According to an optimally tuned hybrid with spin-orbit coupling, chalcopyrite-type zinc tin phosphide has a theoretical band-gap energy of 1.8 eV. Experiment gives it a band gap of 1.69 eV (295 K, band-to-band photoluminescence).

According to DFT-r2SCAN, Zr2TiCu3 [P63/mmc] has a theoretical band-gap energy of 0.0 eV.

According to DFT-HSE06, BaPa₂O₆ [Fm3̄m, No. 225] has a theoretical band-gap energy of 4.9 eV.

According to DFT-HSE06, CaAlSiH [P3m1, No. 156] has a theoretical band-gap energy of 0.9 eV.